Calculated properties

According to r²SCAN, Ti7MnAl24 (P4mm, #99) has an incompressibility of 113 GPa.
According to r²SCAN, HfCoSn (P-62m, #189) has an incompressibility of 149 GPa.
According to r²SCAN+U, CdNiO2 (R-3m) has an incompressibility of 176 GPa.
At the r²SCAN+U level, melanothallite (Cu2OCl2) shows an incompressibility of 42 GPa.
At the r²SCAN+U level, Fe2MoO6 (C222, #21) shows an incompressibility of 130 GPa.
According to r²SCAN, NiSi (C2/m, #12) has an incompressibility of 194 GPa. Experimentally, NiSi (Pnma) has a bulk modulus of 165 GPa (powder, 300 K, synchrotron X-ray diffraction in a diamond anvil cell).
At the r²SCAN level, TaMo2GaB4 (Pmmm) shows an incompressibility of 269 GPa.
According to r²SCAN+D4, Y2Sb6Si2B9N9Te6 (P3, #143) has an incompressibility of 46 GPa.